Simulation summary

Compound, Symmetry, System, observed, Method, Mean atomic volume [Å3/atom]
CrAl₄, No. 87, no spin, -, PBEsol, 14.2
HoNi₉Si₂, No. 141, -, -, PBE, 12.2
Cs₂CaMn₂Te₄, No. 12, +1.6% biaxial strain in the (010) plane, -, r2SCAN, 38.2
Li₂GeI₄, No. 139, -, -, r2SCAN+rVV10, 35.3
CuIn₂AsSe₂, No. 119, -, -, r2SCAN+SOC, 25.9
Cs₃TaS₄, No. 121, -, "Cs3TaS4 (Pnma): volume 35.46 Å³/atom (153 K, diffraction)", MACE-MPA-0 (machine-learned potential), 43.6
Nb11Ta, Cmmm, at 9 GPa, -, r2SCAN+D3(BJ)-ATM, 17.0
La₄Au₃Pb, No. 25, -, -, mBEEF, 28.8
Hf₂W₇, No. 164, -3% biaxial strain in the (0001) plane, -, PBEsol, 16.0
NaCuBrI, No. 156, -, -, WC, 30.8
ZrW2MoSe3S5, Pm, +0.5% uniaxial strain along [100], -, r2SCAN+D3(BJ), 20.0
Pt₂Ni₃B₂, No. 12, at 3 GPa, -, r2SCAN, 10.4